Calculated properties

At the r2SCAN+rVV10 level, Tl3PS4 (space group Pnma) shows a linear pressure coefficient of Eg of -165 meV/GPa, a calculated band gap volume deformation potential of 3.85 eV, a calculated dE_g^dir/d ln V of 4.09 eV and a bulk modulus B of 23.3 GPa.
At the r2SCAN+rVV10 level, C6H6N2OS2 (space group P21) shows a linear pressure coefficient of Eg of -103 meV/GPa, a calculated band gap volume deformation potential of 1.36 eV, a calculated dE_g^dir/d ln V of 1.30 eV and a bulk modulus B of 13.2 GPa.
According to r2SCAN+U, γ-LiFeO2 has a linear pressure coefficient of Eg of -10.6 meV/GPa, a calculated band gap volume deformation potential of 1.37 eV, a calculated dE_g^dir/d ln V of 0.93 eV, a logarithmic volume derivative of the magnetic moment of 0.07 and a bulk modulus B of 129 GPa. Experiment gives LiFeO2 (disordered rock salt, Fm-3m) a bulk modulus of 152.8 GPa (300 K, synchrotron powder XRD).
At the r2SCAN+rVV10 level, BaCu2SiSe3S (space group P1) shows a linear pressure coefficient of Eg of 4.7 meV/GPa, a calculated band gap volume deformation potential of -0.18 eV, a calculated dE_g^dir/d ln V of -0.18 eV and a bulk modulus B of 37.7 GPa.
According to r2SCAN, CuHg2GaS4 (space group I-4) has a linear pressure coefficient of Eg of 46.4 meV/GPa, a calculated band gap volume deformation potential of -3.25 eV, a calculated dE_g^dir/d ln V of -3.25 eV and a bulk modulus B of 70.0 GPa.
According to r2SCAN, Y2CSe (space group R-3m) has a linear pressure coefficient of Eg of -26.3 meV/GPa, a calculated band gap volume deformation potential of 2.71 eV, a calculated dE_g^dir/d ln V of 2.68 eV and a bulk modulus B of 103 GPa.
According to r2SCAN+rVV10, C18H18CoN4O6 (space group P-1) has a linear pressure coefficient of Eg of -134 meV/GPa, a calculated band gap volume deformation potential of 2.59 eV, a calculated dE_g^dir/d ln V of 2.68 eV, a logarithmic volume derivative of the magnetic moment of -0.02 and a bulk modulus B of 19.2 GPa.
According to r2SCAN+rVV10, Tm2(C2O4)3·6H2O (space group P-1) (remark: 4f levels left out) has a linear pressure coefficient of Eg of -45.4 meV/GPa, a calculated band gap volume deformation potential of 1.50 eV, a calculated dE_g^dir/d ln V of 0.96 eV and a bulk modulus B of 33.1 GPa.
According to r2SCAN+rVV10, Na2Ga3Sb3 (space group Pnma) has a linear pressure coefficient of Eg of 20.9 meV/GPa, a calculated band gap volume deformation potential of -0.74 eV, a calculated dE_g^dir/d ln V of -0.68 eV and a bulk modulus B of 35.4 GPa.
According to r2SCAN, stannite Cu2BeSnS4 has a linear pressure coefficient of Eg of 28.0 meV/GPa, a calculated band gap volume deformation potential of -2.31 eV, a calculated dE_g^dir/d ln V of -2.31 eV and a bulk modulus B of 82.5 GPa.
According to r2SCAN, MgGa2S4 (space group I-42m) has a linear pressure coefficient of Eg of 75.5 meV/GPa, a calculated band gap volume deformation potential of -3.50 eV, a calculated dE_g^dir/d ln V of -3.16 eV and a bulk modulus B of 46.3 GPa.
According to r2SCAN, YCuZnP2 (space group P3m1) has a linear pressure coefficient of Eg of -24.0 meV/GPa, a calculated band gap volume deformation potential of 2.37 eV, a calculated dE_g^dir/d ln V of 1.31 eV and a bulk modulus B of 98.8 GPa.
According to r2SCAN, RbZn4As3 (space group P4/mmm) has a linear pressure coefficient of Eg of 28.4 meV/GPa, a calculated band gap volume deformation potential of -1.04 eV, a calculated dE_g^dir/d ln V of -1.04 eV and a bulk modulus B of 36.8 GPa.
According to r2SCAN, K3Nd(PO4)2 (space group P21/m) (remark: 4f levels left out) has a linear pressure coefficient of Eg of 36.8 meV/GPa, a calculated band gap volume deformation potential of -2.08 eV, a calculated dE_g^dir/d ln V of -2.06 eV and a bulk modulus B of 56.4 GPa.
According to r2SCAN+rVV10, Cs3In2Br9 (space group P63/mmc) has a linear pressure coefficient of Eg of -112 meV/GPa, a calculated band gap volume deformation potential of 1.72 eV, a calculated dE_g^dir/d ln V of 1.72 eV and a bulk modulus B of 15.4 GPa.
According to r2SCAN+rVV10, C10H20CdN10O10 (space group P-1) has a linear pressure coefficient of Eg of -67.3 meV/GPa, a calculated band gap volume deformation potential of 1.41 eV, a calculated dE_g^dir/d ln V of 1.36 eV and a bulk modulus B of 20.9 GPa.
According to r2SCAN, RbCON4H (space group P-1) has a linear pressure coefficient of Eg of -79.4 meV/GPa, a calculated band gap volume deformation potential of 1.00 eV, a calculated dE_g^dir/d ln V of 0.94 eV and a bulk modulus B of 12.5 GPa.
At the r2SCAN level, Be2GeSiAs4 (space group I-4) shows a linear pressure coefficient of Eg of -16.5 meV/GPa, a calculated band gap volume deformation potential of 1.33 eV, a calculated dE_g^dir/d ln V of 2.09 eV and a bulk modulus B of 80.4 GPa.
At the r2SCAN level, Ca2GeS3 (space group Immm) shows a linear pressure coefficient of Eg of -25.9 meV/GPa, a calculated band gap volume deformation potential of 1.65 eV, a calculated dE_g^dir/d ln V of 1.05 eV and a bulk modulus B of 63.5 GPa.
At the r2SCAN+U level, GaHfMoO6 (space group P42nm) shows a linear pressure coefficient of Eg of 0.7 meV/GPa, a calculated band gap volume deformation potential of -0.16 eV, a calculated dE_g^dir/d ln V of -0.13 eV, a logarithmic volume derivative of the magnetic moment of 0.43 and a bulk modulus B of 230 GPa.
According to r2SCAN+rVV10, orthorhombic SnSe (space group Pnma) has a linear pressure coefficient of Eg of -97.9 meV/GPa, a calculated band gap volume deformation potential of 2.84 eV, a calculated dE_g^dir/d ln V of 4.36 eV and a bulk modulus B of 29.0 GPa. In the lab, it shows a bulk modulus of 31.1 GPa (alpha-SnSe, GeS type, orthorhombic Pnma, synchrotron powder XRD in DAC).
At the r2SCAN+rVV10 level, C9H4FeN2O4 (space group P21/c) shows a linear pressure coefficient of Eg of -24.7 meV/GPa, a calculated band gap volume deformation potential of 0.64 eV, a calculated dE_g^dir/d ln V of 0.53 eV, a logarithmic volume derivative of the magnetic moment of 0.01 and a bulk modulus B of 26.0 GPa.
At the r2SCAN level, NaPdPS4 (space group I4/mcm) shows a linear pressure coefficient of Eg of -82.8 meV/GPa, a calculated band gap volume deformation potential of 1.50 eV, a calculated dE_g^dir/d ln V of 0.56 eV and a bulk modulus B of 18.1 GPa.
According to r2SCAN, ScAlCO (space group P63mc) has a linear pressure coefficient of Eg of 0.6 meV/GPa, a calculated band gap volume deformation potential of -0.12 eV, a calculated dE_g^dir/d ln V of -1.34 eV and a bulk modulus B of 185 GPa.